DFT results

With Boltzmann equation in PET-MAD, on a structure that the potential relaxed and DFT didn't, we obtain for ZnAl2SnSb4 in I-4 (temperature: 300) a κC/(κP + κC) at 300 K (phonon BTE, ML potential) of 0.26 %, a MLIP-BTE ratio of four-phonon to total scattering for heat-conducting modes at T = 300 K of 12.8 %, a thermal-conductivity-weighted median phonon mean free path at 300 K from the BTE with a machine-learning interatomic potential of 749.8 nm, a lattice thermal conductivity κa at 300 K (Boltzmann transport, ML potential) of 22.94 W m⁻¹ K⁻¹, a bb component of the lattice thermal conductivity tensor at 300 K (BTE with MLIP force constants) of 22.94 W m⁻¹ K⁻¹ and a c-axis κ_lat at 300 K from Boltzmann transport with a machine-learned force field of 20.32 W m⁻¹ K⁻¹.
Calculations on AgAlTe2 in I-42d (temperature: 300) with Boltzmann equation in PET-MAD, on a structure that the potential relaxed and DFT didn't yield a κC/(κP + κC) at 300 K (phonon BTE, ML potential) of 3.34 %, a MLIP-BTE ratio of four-phonon to total scattering for heat-conducting modes at T = 300 K of 22.3 %, a thermal-conductivity-weighted median phonon mean free path at 300 K from the BTE with a machine-learning interatomic potential of 90.3 nm, a lattice thermal conductivity κa at 300 K (Boltzmann transport, ML potential) of 2.43 W m⁻¹ K⁻¹, a bb component of the lattice thermal conductivity tensor at 300 K (BTE with MLIP force constants) of 2.43 W m⁻¹ K⁻¹ and a c-axis κ_lat at 300 K from Boltzmann transport with a machine-learned force field of 2.23 W m⁻¹ K⁻¹.
Calculations on ZnBeTe2 in P-4m2 (temperature: 300) with Boltzmann equation in PET-MAD, on a structure that the potential relaxed and DFT didn't yield a κC/(κP + κC) at 300 K (phonon BTE, ML potential) of 0.46 %, a MLIP-BTE ratio of four-phonon to total scattering for heat-conducting modes at T = 300 K of 9.2 %, a thermal-conductivity-weighted median phonon mean free path at 300 K from the BTE with a machine-learning interatomic potential of 341.2 nm, a lattice thermal conductivity κa at 300 K (Boltzmann transport, ML potential) of 22.35 W m⁻¹ K⁻¹, a bb component of the lattice thermal conductivity tensor at 300 K (BTE with MLIP force constants) of 22.35 W m⁻¹ K⁻¹ and a c-axis κ_lat at 300 K from Boltzmann transport with a machine-learned force field of 16.46 W m⁻¹ K⁻¹.
Calculations on K3InSb2 in Ibam (temperature: 300) with Boltzmann equation in PET-MAD, on a structure that the potential relaxed and DFT didn't yield a κC/(κP + κC) at 300 K (phonon BTE, ML potential) of 21.00 %, a MLIP-BTE ratio of four-phonon to total scattering for heat-conducting modes at T = 300 K of 16.0 %, a thermal-conductivity-weighted median phonon mean free path at 300 K from the BTE with a machine-learning interatomic potential of 8.6 nm, a lattice thermal conductivity κa at 300 K (Boltzmann transport, ML potential) of 0.59 W m⁻¹ K⁻¹, a bb component of the lattice thermal conductivity tensor at 300 K (BTE with MLIP force constants) of 0.44 W m⁻¹ K⁻¹ and a c-axis κ_lat at 300 K from Boltzmann transport with a machine-learned force field of 0.62 W m⁻¹ K⁻¹.
Calculations on CsRbAgCuO2 in P4/mmm (temperature: 300) with Boltzmann equation in PET-MAD, on a structure that the potential relaxed and DFT didn't yield a κC/(κP + κC) at 300 K (phonon BTE, ML potential) of 22.00 %, a MLIP-BTE ratio of four-phonon to total scattering for heat-conducting modes at T = 300 K of 11.0 %, a thermal-conductivity-weighted median phonon mean free path at 300 K from the BTE with a machine-learning interatomic potential of 8.7 nm, a lattice thermal conductivity κa at 300 K (Boltzmann transport, ML potential) of 0.71 W m⁻¹ K⁻¹, a bb component of the lattice thermal conductivity tensor at 300 K (BTE with MLIP force constants) of 0.71 W m⁻¹ K⁻¹ and a c-axis κ_lat at 300 K from Boltzmann transport with a machine-learned force field of 0.82 W m⁻¹ K⁻¹.
Calculations on ZnGa2GeN4 in P-42m (temperature: 300) with Boltzmann equation in PET-MAD, on a structure that the potential relaxed and DFT didn't yield a κC/(κP + κC) at 300 K (phonon BTE, ML potential) of 0.13 %, a MLIP-BTE ratio of four-phonon to total scattering for heat-conducting modes at T = 300 K of 3.5 %, a thermal-conductivity-weighted median phonon mean free path at 300 K from the BTE with a machine-learning interatomic potential of 281.1 nm, a lattice thermal conductivity κa at 300 K (Boltzmann transport, ML potential) of 92.81 W m⁻¹ K⁻¹, a bb component of the lattice thermal conductivity tensor at 300 K (BTE with MLIP force constants) of 92.81 W m⁻¹ K⁻¹ and a c-axis κ_lat at 300 K from Boltzmann transport with a machine-learned force field of 95.19 W m⁻¹ K⁻¹.
With Boltzmann equation in PET-MAD, on a structure that the potential relaxed and DFT didn't, we obtain for ordered In0.2Ga0.8N in I-4 (temperature: 300) a κC/(κP + κC) at 300 K (phonon BTE, ML potential) of 0.00 %, a MLIP-BTE ratio of four-phonon to total scattering for heat-conducting modes at T = 300 K of 4.0 %, a thermal-conductivity-weighted median phonon mean free path at 300 K from the BTE with a machine-learning interatomic potential of 259.7 nm, a lattice thermal conductivity κa at 300 K (Boltzmann transport, ML potential) of 75.53 W m⁻¹ K⁻¹, a bb component of the lattice thermal conductivity tensor at 300 K (BTE with MLIP force constants) of 75.53 W m⁻¹ K⁻¹ and a c-axis κ_lat at 300 K from Boltzmann transport with a machine-learned force field of 72.68 W m⁻¹ K⁻¹. When In0.2Ga0.8N (alloy, P63mc) is measured, the thermal conductivity is 4.7 W/(m K) (film, doped, 125 nm, along c, 295 K, time-domain thermoreflectance).
Calculations on Ag2MgGeTe4 in I-42m (temperature: 300) with Boltzmann equation in PET-MAD, on a structure that the potential relaxed and DFT didn't yield a κC/(κP + κC) at 300 K (phonon BTE, ML potential) of 5.01 %, a MLIP-BTE ratio of four-phonon to total scattering for heat-conducting modes at T = 300 K of 24.2 %, a thermal-conductivity-weighted median phonon mean free path at 300 K from the BTE with a machine-learning interatomic potential of 49.9 nm, a lattice thermal conductivity κa at 300 K (Boltzmann transport, ML potential) of 1.69 W m⁻¹ K⁻¹, a bb component of the lattice thermal conductivity tensor at 300 K (BTE with MLIP force constants) of 1.69 W m⁻¹ K⁻¹ and a c-axis κ_lat at 300 K from Boltzmann transport with a machine-learned force field of 1.53 W m⁻¹ K⁻¹.
With Boltzmann equation in PET-MAD, on a structure that the potential relaxed and DFT didn't, we obtain for LaCuO2 in R-3m (temperature: 300, grain: 50) a κC/(κP + κC) at 300 K (phonon BTE, ML potential) of 0.85 %, a MLIP-BTE ratio of four-phonon to total scattering for heat-conducting modes at T = 300 K of 19.6 %, a thermal-conductivity-weighted median phonon mean free path at 300 K from the BTE with a machine-learning interatomic potential of 157.0 nm, a lattice thermal conductivity κa at 300 K (Boltzmann transport, ML potential) of 14.20 W m⁻¹ K⁻¹, a bb component of the lattice thermal conductivity tensor at 300 K (BTE with MLIP force constants) of 14.20 W m⁻¹ K⁻¹ and a c-axis κ_lat at 300 K from Boltzmann transport with a machine-learned force field of 15.14 W m⁻¹ K⁻¹.
Calculations on Sr2LaBiSc2Hf2O12 in Cc (temperature: 300) with Boltzmann equation in PET-MAD, on a structure that the potential relaxed and DFT didn't yield a κC/(κP + κC) at 300 K (phonon BTE, ML potential) of 57.78 %, a MLIP-BTE ratio of four-phonon to total scattering for heat-conducting modes at T = 300 K of 14.2 %, a thermal-conductivity-weighted median phonon mean free path at 300 K from the BTE with a machine-learning interatomic potential of 8.6 nm, a lattice thermal conductivity κa at 300 K (Boltzmann transport, ML potential) of 1.25 W m⁻¹ K⁻¹, a bb component of the lattice thermal conductivity tensor at 300 K (BTE with MLIP force constants) of 1.12 W m⁻¹ K⁻¹ and a c-axis κ_lat at 300 K from Boltzmann transport with a machine-learned force field of 1.30 W m⁻¹ K⁻¹.
Calculations on Cd2Ge3TeS5 in Cc (temperature: 300) with Boltzmann equation in PET-MAD, on a structure that the potential relaxed and DFT didn't yield a κC/(κP + κC) at 300 K (phonon BTE, ML potential) of 30.96 %, a MLIP-BTE ratio of four-phonon to total scattering for heat-conducting modes at T = 300 K of 13.3 %, a thermal-conductivity-weighted median phonon mean free path at 300 K from the BTE with a machine-learning interatomic potential of 14.7 nm, a lattice thermal conductivity κa at 300 K (Boltzmann transport, ML potential) of 0.49 W m⁻¹ K⁻¹, a bb component of the lattice thermal conductivity tensor at 300 K (BTE with MLIP force constants) of 0.44 W m⁻¹ K⁻¹ and a c-axis κ_lat at 300 K from Boltzmann transport with a machine-learned force field of 0.48 W m⁻¹ K⁻¹.
Calculations on SrCuO2 in Cmcm (temperature: 300) with Boltzmann equation in PET-OMat, on a structure that the potential relaxed and DFT didn't yield a κC/(κP + κC) at 300 K (phonon BTE, ML potential) of 6.41 %, a MLIP-BTE ratio of four-phonon to total scattering for heat-conducting modes at T = 300 K of 8.0 %, a thermal-conductivity-weighted median phonon mean free path at 300 K from the BTE with a machine-learning interatomic potential of 22.5 nm, a lattice thermal conductivity κa at 300 K (Boltzmann transport, ML potential) of 3.03 W m⁻¹ K⁻¹, a bb component of the lattice thermal conductivity tensor at 300 K (BTE with MLIP force constants) of 4.90 W m⁻¹ K⁻¹ and a c-axis κ_lat at 300 K from Boltzmann transport with a machine-learned force field of 6.54 W m⁻¹ K⁻¹.
With Boltzmann equation in PET-MAD, on a structure that the potential relaxed and DFT didn't, we obtain for Zn2NI in Pna21 (temperature: 300) a κC/(κP + κC) at 300 K (phonon BTE, ML potential) of 20.85 %, a MLIP-BTE ratio of four-phonon to total scattering for heat-conducting modes at T = 300 K of 19.5 %, a thermal-conductivity-weighted median phonon mean free path at 300 K from the BTE with a machine-learning interatomic potential of 6.2 nm, a lattice thermal conductivity κa at 300 K (Boltzmann transport, ML potential) of 1.44 W m⁻¹ K⁻¹, a bb component of the lattice thermal conductivity tensor at 300 K (BTE with MLIP force constants) of 1.25 W m⁻¹ K⁻¹ and a c-axis κ_lat at 300 K from Boltzmann transport with a machine-learned force field of 1.62 W m⁻¹ K⁻¹.
With Boltzmann equation in PET-MAD, on a structure that the potential relaxed and DFT didn't, we obtain for CsMgSb in P4/nmm (temperature: 300) a κC/(κP + κC) at 300 K (phonon BTE, ML potential) of 2.13 %, a MLIP-BTE ratio of four-phonon to total scattering for heat-conducting modes at T = 300 K of 11.6 %, a thermal-conductivity-weighted median phonon mean free path at 300 K from the BTE with a machine-learning interatomic potential of 25.8 nm, a lattice thermal conductivity κa at 300 K (Boltzmann transport, ML potential) of 2.80 W m⁻¹ K⁻¹, a bb component of the lattice thermal conductivity tensor at 300 K (BTE with MLIP force constants) of 2.80 W m⁻¹ K⁻¹ and a c-axis κ_lat at 300 K from Boltzmann transport with a machine-learned force field of 0.98 W m⁻¹ K⁻¹.
With Boltzmann equation in PET-MAD, on a structure that the potential relaxed and DFT didn't, we obtain for SrHfAs2 in R-3m (temperature: 300, grain: 50) a κC/(κP + κC) at 300 K (phonon BTE, ML potential) of 1.39 %, a MLIP-BTE ratio of four-phonon to total scattering for heat-conducting modes at T = 300 K of 6.8 %, a thermal-conductivity-weighted median phonon mean free path at 300 K from the BTE with a machine-learning interatomic potential of 23.5 nm, a lattice thermal conductivity κa at 300 K (Boltzmann transport, ML potential) of 5.01 W m⁻¹ K⁻¹, a bb component of the lattice thermal conductivity tensor at 300 K (BTE with MLIP force constants) of 5.01 W m⁻¹ K⁻¹ and a c-axis κ_lat at 300 K from Boltzmann transport with a machine-learned force field of 4.35 W m⁻¹ K⁻¹.
Calculations on rhombohedral LaAlO3 in R-3c (temperature: 300) with Boltzmann equation in PET-MAD, on a structure that the potential relaxed and DFT didn't yield a κC/(κP + κC) at 300 K (phonon BTE, ML potential) of 6.86 %, a MLIP-BTE ratio of four-phonon to total scattering for heat-conducting modes at T = 300 K of 6.3 %, a thermal-conductivity-weighted median phonon mean free path at 300 K from the BTE with a machine-learning interatomic potential of 5.2 nm, a lattice thermal conductivity κa at 300 K (Boltzmann transport, ML potential) of 11.27 W m⁻¹ K⁻¹, a bb component of the lattice thermal conductivity tensor at 300 K (BTE with MLIP force constants) of 11.27 W m⁻¹ K⁻¹ and a c-axis κ_lat at 300 K from Boltzmann transport with a machine-learned force field of 12.98 W m⁻¹ K⁻¹. Experiment gives LaAlO3 (R-3c) a thermal conductivity of 0.32 W/(cm K) (single crystal, substrate at superconducting YBCO bolometer operating temperature) and a thermal conductivity of 9 W/(m K) (295 K).
Calculations on BiPO4 in P21/c (temperature: 300) with Boltzmann equation in PET-MAD, on a structure that the potential relaxed and DFT didn't yield a κC/(κP + κC) at 300 K (phonon BTE, ML potential) of 35.73 %, a MLIP-BTE ratio of four-phonon to total scattering for heat-conducting modes at T = 300 K of 11.9 %, a thermal-conductivity-weighted median phonon mean free path at 300 K from the BTE with a machine-learning interatomic potential of 1.8 nm, a lattice thermal conductivity κa at 300 K (Boltzmann transport, ML potential) of 1.21 W m⁻¹ K⁻¹, a bb component of the lattice thermal conductivity tensor at 300 K (BTE with MLIP force constants) of 1.29 W m⁻¹ K⁻¹ and a c-axis κ_lat at 300 K from Boltzmann transport with a machine-learned force field of 1.51 W m⁻¹ K⁻¹.
Calculations on Cu2MoO4 in P2/c (temperature: 300) with Boltzmann equation in PET-MAD, on a structure that the potential relaxed and DFT didn't yield a κC/(κP + κC) at 300 K (phonon BTE, ML potential) of 10.52 %, a MLIP-BTE ratio of four-phonon to total scattering for heat-conducting modes at T = 300 K of 16.1 %, a thermal-conductivity-weighted median phonon mean free path at 300 K from the BTE with a machine-learning interatomic potential of 8.6 nm, a lattice thermal conductivity κa at 300 K (Boltzmann transport, ML potential) of 5.70 W m⁻¹ K⁻¹, a bb component of the lattice thermal conductivity tensor at 300 K (BTE with MLIP force constants) of 0.72 W m⁻¹ K⁻¹ and a c-axis κ_lat at 300 K from Boltzmann transport with a machine-learned force field of 1.84 W m⁻¹ K⁻¹.
Calculations on TiNb3O6 in R-3 (temperature: 300, grain: 50) with Boltzmann equation in PET-MAD, on a structure that the potential relaxed and DFT didn't yield a κC/(κP + κC) at 300 K (phonon BTE, ML potential) of 3.97 %, a MLIP-BTE ratio of four-phonon to total scattering for heat-conducting modes at T = 300 K of 4.8 %, a thermal-conductivity-weighted median phonon mean free path at 300 K from the BTE with a machine-learning interatomic potential of 72.5 nm, a lattice thermal conductivity κa at 300 K (Boltzmann transport, ML potential) of 7.16 W m⁻¹ K⁻¹, a bb component of the lattice thermal conductivity tensor at 300 K (BTE with MLIP force constants) of 7.16 W m⁻¹ K⁻¹ and a c-axis κ_lat at 300 K from Boltzmann transport with a machine-learned force field of 8.84 W m⁻¹ K⁻¹.
With Boltzmann equation in PET-MAD, on a structure that the potential relaxed and DFT didn't, we obtain for Nb2RuRhGeAs in R3m (temperature: 300, grain: 20) a κC/(κP + κC) at 300 K (phonon BTE, ML potential) of 0.36 %, a MLIP-BTE ratio of four-phonon to total scattering for heat-conducting modes at T = 300 K of 4.8 %, a thermal-conductivity-weighted median phonon mean free path at 300 K from the BTE with a machine-learning interatomic potential of 58.4 nm, a lattice thermal conductivity κa at 300 K (Boltzmann transport, ML potential) of 28.71 W m⁻¹ K⁻¹, a bb component of the lattice thermal conductivity tensor at 300 K (BTE with MLIP force constants) of 28.71 W m⁻¹ K⁻¹ and a c-axis κ_lat at 300 K from Boltzmann transport with a machine-learned force field of 25.26 W m⁻¹ K⁻¹.
With Boltzmann equation in PET-MAD, on a structure that the potential relaxed and DFT didn't, we obtain for MgHgZnP2 in I41/acd (temperature: 300) a κC/(κP + κC) at 300 K (phonon BTE, ML potential) of 59.29 %, a MLIP-BTE ratio of four-phonon to total scattering for heat-conducting modes at T = 300 K of 13.8 %, a thermal-conductivity-weighted median phonon mean free path at 300 K from the BTE with a machine-learning interatomic potential of 12.9 nm, a lattice thermal conductivity κa at 300 K (Boltzmann transport, ML potential) of 0.41 W m⁻¹ K⁻¹, a bb component of the lattice thermal conductivity tensor at 300 K (BTE with MLIP force constants) of 0.41 W m⁻¹ K⁻¹ and a c-axis κ_lat at 300 K from Boltzmann transport with a machine-learned force field of 0.40 W m⁻¹ K⁻¹.
Calculations on MgRuSe4 in P21/c (temperature: 300) with Boltzmann equation in PET-MAD, on a structure that the potential relaxed and DFT didn't yield a κC/(κP + κC) at 300 K (phonon BTE, ML potential) of 2.06 %, a MLIP-BTE ratio of four-phonon to total scattering for heat-conducting modes at T = 300 K of 4.9 %, a thermal-conductivity-weighted median phonon mean free path at 300 K from the BTE with a machine-learning interatomic potential of 36.5 nm, a lattice thermal conductivity κa at 300 K (Boltzmann transport, ML potential) of 6.32 W m⁻¹ K⁻¹, a bb component of the lattice thermal conductivity tensor at 300 K (BTE with MLIP force constants) of 7.49 W m⁻¹ K⁻¹ and a c-axis κ_lat at 300 K from Boltzmann transport with a machine-learned force field of 7.42 W m⁻¹ K⁻¹.
With Boltzmann equation in PET-MAD, on a structure that the potential relaxed and DFT didn't, we obtain for Ba3ScSb3 in C2/m (temperature: 300) a κC/(κP + κC) at 300 K (phonon BTE, ML potential) of 19.82 %, a MLIP-BTE ratio of four-phonon to total scattering for heat-conducting modes at T = 300 K of 22.0 %, a thermal-conductivity-weighted median phonon mean free path at 300 K from the BTE with a machine-learning interatomic potential of 14.6 nm, a lattice thermal conductivity κa at 300 K (Boltzmann transport, ML potential) of 0.71 W m⁻¹ K⁻¹, a bb component of the lattice thermal conductivity tensor at 300 K (BTE with MLIP force constants) of 0.48 W m⁻¹ K⁻¹ and a c-axis κ_lat at 300 K from Boltzmann transport with a machine-learned force field of 0.64 W m⁻¹ K⁻¹.
With Boltzmann equation in PET-MAD, on a structure that the potential relaxed and DFT didn't, we obtain for Fe3Ga2Si3 in P-1 (temperature: 300) a κC/(κP + κC) at 300 K (phonon BTE, ML potential) of 4.96 %, a MLIP-BTE ratio of four-phonon to total scattering for heat-conducting modes at T = 300 K of 3.6 %, a thermal-conductivity-weighted median phonon mean free path at 300 K from the BTE with a machine-learning interatomic potential of 40.4 nm, a lattice thermal conductivity κa at 300 K (Boltzmann transport, ML potential) of 7.24 W m⁻¹ K⁻¹, a bb component of the lattice thermal conductivity tensor at 300 K (BTE with MLIP force constants) of 6.75 W m⁻¹ K⁻¹ and a c-axis κ_lat at 300 K from Boltzmann transport with a machine-learned force field of 6.56 W m⁻¹ K⁻¹.
Calculations on CaMg3Te4 in P-43m (temperature: 300) with Boltzmann equation in PET-MAD, on a structure that the potential relaxed and DFT didn't yield a κC/(κP + κC) at 300 K (phonon BTE, ML potential) of 2.36 %, a MLIP-BTE ratio of four-phonon to total scattering for heat-conducting modes at T = 300 K of 16.4 %, a thermal-conductivity-weighted median phonon mean free path at 300 K from the BTE with a machine-learning interatomic potential of 54.7 nm, a lattice thermal conductivity κa at 300 K (Boltzmann transport, ML potential) of 5.54 W m⁻¹ K⁻¹, a bb component of the lattice thermal conductivity tensor at 300 K (BTE with MLIP force constants) of 5.54 W m⁻¹ K⁻¹ and a c-axis κ_lat at 300 K from Boltzmann transport with a machine-learned force field of 5.54 W m⁻¹ K⁻¹.
With Boltzmann equation in PET-MAD, on a structure that the potential relaxed and DFT didn't, we obtain for LiCu2NbSe4 in P-42m (temperature: 300) a κC/(κP + κC) at 300 K (phonon BTE, ML potential) of 1.06 %, a MLIP-BTE ratio of four-phonon to total scattering for heat-conducting modes at T = 300 K of 21.3 %, a thermal-conductivity-weighted median phonon mean free path at 300 K from the BTE with a machine-learning interatomic potential of 83.4 nm, a lattice thermal conductivity κa at 300 K (Boltzmann transport, ML potential) of 7.10 W m⁻¹ K⁻¹, a bb component of the lattice thermal conductivity tensor at 300 K (BTE with MLIP force constants) of 7.10 W m⁻¹ K⁻¹ and a c-axis κ_lat at 300 K from Boltzmann transport with a machine-learned force field of 3.45 W m⁻¹ K⁻¹.
Calculations on TaSbO5 in F-43m (temperature: 300) with Boltzmann equation in PET-MAD, on a structure that the potential relaxed and DFT didn't yield a κC/(κP + κC) at 300 K (phonon BTE, ML potential) of 4.00 %, a MLIP-BTE ratio of four-phonon to total scattering for heat-conducting modes at T = 300 K of 6.0 %, a thermal-conductivity-weighted median phonon mean free path at 300 K from the BTE with a machine-learning interatomic potential of 76.5 nm, a lattice thermal conductivity κa at 300 K (Boltzmann transport, ML potential) of 8.05 W m⁻¹ K⁻¹, a bb component of the lattice thermal conductivity tensor at 300 K (BTE with MLIP force constants) of 8.05 W m⁻¹ K⁻¹ and a c-axis κ_lat at 300 K from Boltzmann transport with a machine-learned force field of 8.05 W m⁻¹ K⁻¹.
With Boltzmann equation in PET-MAD, on a structure that the potential relaxed and DFT didn't, we obtain for CdAs2 in I4122 (temperature: 300, grain: 50) a κC/(κP + κC) at 300 K (phonon BTE, ML potential) of 2.53 %, a MLIP-BTE ratio of four-phonon to total scattering for heat-conducting modes at T = 300 K of 10.2 %, a thermal-conductivity-weighted median phonon mean free path at 300 K from the BTE with a machine-learning interatomic potential of 46.6 nm, a lattice thermal conductivity κa at 300 K (Boltzmann transport, ML potential) of 2.59 W m⁻¹ K⁻¹, a bb component of the lattice thermal conductivity tensor at 300 K (BTE with MLIP force constants) of 2.59 W m⁻¹ K⁻¹ and a c-axis κ_lat at 300 K from Boltzmann transport with a machine-learned force field of 4.56 W m⁻¹ K⁻¹.
With Boltzmann equation in PET-MAD, on a structure that the potential relaxed and DFT didn't, we obtain for Ag2HgSiTe4 in Pmn21 (temperature: 300) a κC/(κP + κC) at 300 K (phonon BTE, ML potential) of 13.00 %, a MLIP-BTE ratio of four-phonon to total scattering for heat-conducting modes at T = 300 K of 21.0 %, a thermal-conductivity-weighted median phonon mean free path at 300 K from the BTE with a machine-learning interatomic potential of 58.7 nm, a lattice thermal conductivity κa at 300 K (Boltzmann transport, ML potential) of 0.71 W m⁻¹ K⁻¹, a bb component of the lattice thermal conductivity tensor at 300 K (BTE with MLIP force constants) of 0.56 W m⁻¹ K⁻¹ and a c-axis κ_lat at 300 K from Boltzmann transport with a machine-learned force field of 0.76 W m⁻¹ K⁻¹.
Calculations on Al2TeO6 in P42/mnm (temperature: 300) with Boltzmann equation in PET-MAD, on a structure that the potential relaxed and DFT didn't yield a κC/(κP + κC) at 300 K (phonon BTE, ML potential) of 1.43 %, a MLIP-BTE ratio of four-phonon to total scattering for heat-conducting modes at T = 300 K of 2.0 %, a thermal-conductivity-weighted median phonon mean free path at 300 K from the BTE with a machine-learning interatomic potential of 84.9 nm, a lattice thermal conductivity κa at 300 K (Boltzmann transport, ML potential) of 28.63 W m⁻¹ K⁻¹, a bb component of the lattice thermal conductivity tensor at 300 K (BTE with MLIP force constants) of 28.63 W m⁻¹ K⁻¹ and a c-axis κ_lat at 300 K from Boltzmann transport with a machine-learned force field of 35.26 W m⁻¹ K⁻¹.
Calculations on MgV2O6 in C2/m (temperature: 300) with Boltzmann equation in PET-MAD, on a structure that the potential relaxed and DFT didn't yield a κC/(κP + κC) at 300 K (phonon BTE, ML potential) of 12.51 %, a MLIP-BTE ratio of four-phonon to total scattering for heat-conducting modes at T = 300 K of 9.3 %, a thermal-conductivity-weighted median phonon mean free path at 300 K from the BTE with a machine-learning interatomic potential of 4.7 nm, a lattice thermal conductivity κa at 300 K (Boltzmann transport, ML potential) of 4.07 W m⁻¹ K⁻¹, a bb component of the lattice thermal conductivity tensor at 300 K (BTE with MLIP force constants) of 6.14 W m⁻¹ K⁻¹ and a c-axis κ_lat at 300 K from Boltzmann transport with a machine-learned force field of 3.81 W m⁻¹ K⁻¹.
Calculations on PtS in P42/m (temperature: 300) with Boltzmann equation in PET-MAD, on a structure that the potential relaxed and DFT didn't yield a κC/(κP + κC) at 300 K (phonon BTE, ML potential) of 0.32 %, a MLIP-BTE ratio of four-phonon to total scattering for heat-conducting modes at T = 300 K of 12.1 %, a thermal-conductivity-weighted median phonon mean free path at 300 K from the BTE with a machine-learning interatomic potential of 160.6 nm, a lattice thermal conductivity κa at 300 K (Boltzmann transport, ML potential) of 36.06 W m⁻¹ K⁻¹, a bb component of the lattice thermal conductivity tensor at 300 K (BTE with MLIP force constants) of 36.06 W m⁻¹ K⁻¹ and a c-axis κ_lat at 300 K from Boltzmann transport with a machine-learned force field of 30.94 W m⁻¹ K⁻¹.